DFT results

- Ag3BiSe4 (P-43m): OFR2 calculated band gap 0.00 eV
- IrLiAs2O6 (R3): HSE06 (remark: doubtful: it relaxed to a cell whose proportions differ from the given one's by over 8%) calculated band gap 2.67 eV
- In3TlH4Te4 (P1): vdW-DF-cx calculated band gap 0.86 eV
- PtLaI (P-3m1), (0001)-plane biaxial strain: +2.25%, cell clamped out of plane: M06-SX calculated band gap 1.32 eV
- InCs2Br5 (P4/mmm): optB88-vdW calculated band gap 1.41 eV
- BN (F-43m), +3.6% uniaxial strain along [001]: HISS calculated band gap 6.26 eV [experimental value: unstrained BN (zincblende, F-43m): band gap 6.4 eV (300 K, indirect)]
- AuInSe2 (R-3m): M06-SX calculated band gap 1.06 eV
- TlNaRb2I4 (P2/m): PBEsol calculated band gap 3.17 eV
- AuLa2Sb (P4/mmm): HISS+SOC calculated band gap 0.00 eV
- Au2KPSe4 (I222), 4.5 GPa: r2SCAN calculated band gap 0.35 eV
- 1T-ZrSe2: LDA calculated band gap 0.21 eV [experimental value: band gap 1.12 eV (single crystal, optical absorption)]
- In2LaNaCl6 (R3): r2SCAN0+SOC (remark: doubtful: the step to a band edge, which was taken from another method's bands, may not hold here) calculated band gap 5.69 eV
- BiRb3Se4 (I-43m): PBEsol calculated band gap 0.64 eV
- GeSe2 (I-42d), (110) in-plane biaxial strain of +3%: r2SCAN calculated band gap 2.07 eV [experimental value: unstrained GeSe2 (amorphous): optical gap 2.25 eV]
- Co2IrTi (P4/mmm): LDA calculated band gap 0.00 eV
- PdAu2In (F-43m): HSE06 calculated band gap 0.00 eV
- cubic GaAs: HSE06 calculated band gap 1.39 eV [experimental value: band gap 1.42 eV (zincblende, 298 K)]
- Au2RbPS4 (I222), with the lattice vectors of RbAu2PSe4: HSE06 calculated band gap 2.63 eV
- InAl3P2As2 (Pmm2): GW (G0W0 from r2SCAN) calculated band gap 2.04 eV
- Sr2GeN2F2 (P-3m1): HSE06 calculated band gap 2.94 eV
- ordered Ba0.5Sr0.5O (P4/mmm): DSH calculated band gap 5.10 eV
- Ta3Sb2 (R-3m), with the lattice vectors of Sc3Sb2: HSE06 calculated band gap 0.00 eV
- TiSc2Se4 (Cmmm): HSE06 calculated band gap 0.00 eV
- RbKCa2As2 (P4mm): GW (G0W0 from HSE06) calculated band gap 2.47 eV
- SnSSe (I4_1md): HSE06 calculated band gap 1.43 eV [experimental value: SnSSe (alloy, P-3m1): band gap 1.59 eV (nanostructure, diffuse reflectance)]
- LiCa2SrBa (P4/mmm): LDA calculated band gap 0.00 eV
- Al5InAs6 (P-31m), -2% uniaxial strain along [1-100]: HSE03 calculated band gap 0.00 eV
- Ir2CaSrSi2 (P4mm): vdW-DF-C09 calculated band gap 0.00 eV
- Mg3Zn3Se4Te2 (P3m1): HSE12 calculated band gap 2.21 eV
- Ba2Ca2As2O (I4/mmm): vdW-DF-cx calculated band gap 0.54 eV
- CdAgPdHf (F-43m): LAK calculated band gap 0.00 eV
- AlB4N3P2 (R3m), -2% biaxial strain in the (0001) plane: r2SCANh calculated band gap 0.81 eV